Computed values

Compound; Space group; Theory; Remark; Maximum zone-center phonon frequency (no LO-TO splitting) [cm⁻¹]; measured
perovskite potassium trifluoromagnesate; Pm-3m, no. 221; PET-MAD, harmonic, on a structure that the potential relaxed and DFT didn't; without LO-TO splitting; 484; highest zone-centre phonon 456.7 cm⁻¹ (single crystal, infrared reflectivity at room temperature)